Computed values

ordered In₀.₈Al₀.₂Sb₀.₈As₀.₂ (#119); MACE-MPA-0 (machine-learned potential); C44: 27.16 GPa; Poisson's ratio (Hill): 0.312; hardness (Vickers, empirical estimate): 2.899 GPa; longitudinal wave velocity of the polycrystalline aggregate: 3.677 km s⁻¹; polycrystalline transverse sound velocity: 1.921 km s⁻¹; Debye temperature (elastic): 198.5 K
MnFe₃S₄ (#111); SevenNet-0 (machine-learned potential); volume: 17.3 Å³ per atom
Y2Zr2Rh3 (R-3m), +1% biaxial strain in the (0001) plane; r2SCAN; lattice strain Δd/d0 of the (0001) planes: -1.476 %
CS2 (P42/mnm); HSE06; calculated bandgap: 3.75 eV
CrPdNi₆ (#123); r2SCAN (remark: doubtful: it includes the strain energy of another functional's geometry); ΔHf: 0.06 eV/atom
Ga₂Al₄AsSb₅ (#25); B3PW91; calculated bandgap: 1.59 eV
In₆MoO₁₂ (#148); r2SCAN; density: 6.906 g cm⁻³; mean nearest-neighbor separation: 2.021 angstrom; length of lattice vector a: 9.524 angstrom; cell parameter along the c axis: 8.970 angstrom; In-site bond length averaged over the 6 nearest neighbours: 2.198 angstrom
CH₇N₇O₄ (#7), at 3 GPa; HSE06+D3; length of lattice vector a: 3.270 angstrom; length of lattice vector b: 7.025 angstrom; cell parameter along the c axis: 13.51 angstrom; density: 1.953 g cm⁻³; mean nearest-neighbor separation: 1.112 angstrom; shortest N nearest-neighbour distance: 1.005 angstrom; vs measured: CH7N7O4 (Pc): a = 3.599 Å (single crystal, 293 K, single-crystal X-ray diffraction, on the paper's own axes)
TaAu (#67); r2SCAN; bulk modulus B: 186 GPa
Pt10PbSi (Pmmm); r2SCAN+rVV10; ΔHf: -0.12 eV/atom
RbPaF₆ (#67), at 7.5 GPa; r2SCAN+D3(BJ) (remark: doubtful); harmonic mean of the directional hole effective masses: 5.696 m_0
CuNCO (Cm); rVV10; electron effective mass m*: 1.34 m_0